Simulation summary

formula  space group  case  measured  method  volume per atom [Å³ per atom]
O$_6$Pb$_2$TaTi  Fm-3m  pressurized to 4 GPa  -  r²SCAN  13
ordered Mg$_{0.125}$Zn$_{0.875}$O  P3m1  -3% equibiaxial strain in (0001)  -  PET-OMAD-S (machine-learned potential)  11
beta-tin nitride  -  -2% [0001] uniaxial strain  -  CHGNet 0.3.0 (machine-learned potential)  17
Co$_3$Cu$_3$Sn$_2$  R3m  -  -  PET-OMat-S (machine-learned potential)  14
ordered Mg$_{0.5}$Zn$_{0.5}$Al$_2$O$_4$  F-43m  -  -  PET-OMAD-S (machine-learned potential)  10
HfW2TiO8  P2/m  -  -  r²SCAN  11
CNbTa  P2/m  +1% equibiaxial strain in (001)  -  PET-OMat-S (machine-learned potential)  14
Al5P4As  Cm  -  -  GGA-PBEsol  21
CHfNNb  P2/m  -  -  GGA-PBEsol  11
Mg$_2$O$_3$Zn  P-3m1  -1.2% equibiaxial strain in (0001)  -  LDA  9
lithium oxide  Fm-3m  -0.8% equibiaxial strain in (111)  unstrained Li2O (Fm-3m): volume 8.26 Å³/atom (diffraction)  r²SCAN  8
zinc-blende ZnS  F-43m  -1.5% biaxial strain in the (110) plane  unstrained ZnS (F-43m): volume 19.78 Å³/atom (diffraction)  PBEsol+D3(BJ)  19
alpha-sodium manganese dioxide  C2/m  -  volume 10.70 Å³/atom (diffraction)  GGA-PBEsol  11
half-Heusler CuMgSb  -  +0.75% equibiaxial strain in (001)  unstrained CuMgSb (F-43m): volume 19.55 Å³/atom (diffraction)  GGA-PBEsol  20
palladium(II) selenide  P6$_3$/mmc  +1% [0001] uniaxial strain  unstrained PdSe (P42/mbc): volume 19.50 Å³/atom (153 K, diffraction)  GGA-PBE  19
zirconium silicate  F-43m  -  ZrSiO4 (I41/amd): volume 10.86 Å³/atom (diffraction)  AM05  23